Computed values

| Formula | Symmetry | System | Method | Remark | Result | experiment |
|---|---|---|---|---|---|---|
| tetragonal Sr2Ca2Bi2S | I4/mmm | uniaxially strained by -4.5% along [001] | MN12-SX | - | calculated smallest direct gap 1.559 eV | - |
| rhombohedral InGa4As2P3 | R3m | in the unit cell of InAl4As2P3 | HSE | - | calculated smallest direct gap 1.504 eV | - |
| orthorhombic LaLuInF7 | Amm2 | - | r²SCAN | - | calculated smallest direct gap 4.654 eV | - |
| trigonal ZrPtSSe3 | P3m1 | - | HSE06+D3(BJ) | - | calculated smallest direct gap 1.349 eV | - |
| monoclinic Cs2HgPo2 | C2/m | uniaxially strained by +0.5% along [001] | GGA-PBEsol | - | calculated smallest direct gap 1.102 eV | - |
| delafossite CuGaO2 | R-3m | +0.5% biaxial strain in the (10-10) plane | evGW0@PBEsol | - | calculated smallest direct gap 3.480 eV | unstrained CuGaO2 (Pna21): band gap 1.47 eV (powder, diffuse reflectance absorption edge) |
| kesterite-type Cu2ZnGeS4 | - | (100) plane strained biaxially by +2% | DD-PBE0+SOC | - | calculated smallest direct gap 1.590 eV | unstrained Cu2ZnGeS4 (I-4): band gap 2.25 eV (single crystal, spectroscopic ellipsometry at room temperature) |
| orthorhombic Ca4Bi6O13 | Amm2 | under 10 GPa | DD-r2SCANH | - | calculated smallest direct gap 3.412 eV | Ca4Bi6O13 (Amm2) at ambient pressure: band gap 2.82 eV (powder, diffuse reflectance) |
| rhombohedral CsRb2InI6 | R3 | - | evGW@r2SCAN | - | calculated smallest direct gap 4.724 eV | - |
| rhombohedral NaAg2InCl6 | R3 | (0001) plane strained biaxially by -3% | HSE | - | calculated smallest direct gap 3.264 eV | - |
| rock-salt NaBr | Fm-3m | +2% uniaxial deformation along [110], cell otherwise fixed | GW (G0W0 from PBE) | - | calculated smallest direct gap 6.654 eV | unstrained NaBr (rock-salt, Fm-3m): band gap 7.5 eV (approximate) |
| orthorhombic RbO2Cl | Cmcm | in the unit cell of CsO2Cl | LDA | - | calculated smallest direct gap 2.582 eV | - |
| tetragonal CsCaP | P4/nmm | (001) plane strained biaxially by -1% | SCAN0 | - | calculated smallest direct gap 3.457 eV | - |
| Be3N2 | P63/mmc | - | HSE | - | calculated smallest direct gap 6.172 eV | Be3N2 (Ia-3): band gap 3.8 eV (film, ellipsometry) |
| rhombohedral Sr3Zn3BiAs2H3 | R3 | under 2.5 GPa | r2SCAN+D3(BJ)-ATM | - | calculated smallest direct gap 1.601 eV | - |
| KTaO3 | Cmmm | - | GLLB-SC | - | calculated smallest direct gap 5.050 eV | KTaO3 (Pm-3m): smallest direct gap 4.35 eV (single crystal, spectroscopic ellipsometry) |
| monoclinic Ba2SrMg2As4 | C2/m | - | HSE | - | calculated smallest direct gap 0.596 eV | - |
| tetragonal BaMgAsF | P4/nmm | in the unit cell of BaMgPF | WC | - | calculated smallest direct gap 1.484 eV | - |
| cubic Cu3As | Pm-3m | - | HSEsol | - | calculated smallest direct gap 1.528 eV | - |
| NaLiTeO4 | I-4 | +1.6% uniaxial strain along [110] | B3LYP | - | calculated smallest direct gap 5.087 eV; energy relative to the unstrained cell 0.316 meV/atom; uniaxial stress, positive in tension 0.380 GPa | - |
| moganite (SiO2) | C2/c | (100) plane strained biaxially by +3%, remaining dimensions unchanged | TM | - | calculated smallest direct gap 5.885 eV | unstrained SiO2 (P42/mnm): optical gap 8.75 eV (single crystal, 290 K, optical absorption threshold) |
| tetragonal Be2CuAlTe4 | I-42m | - | HSE | - | calculated smallest direct gap 2.490 eV | - |
| orthorhombic SrPdPt2O6 | Cmmm | (100) plane strained biaxially by +4.5% | HSE | doubtful | calculated smallest direct gap 1.245 eV | - |
| orthorhombic Ga2STe2 | Imm2 | - | M11 | - | calculated smallest direct gap 6.702 eV | - |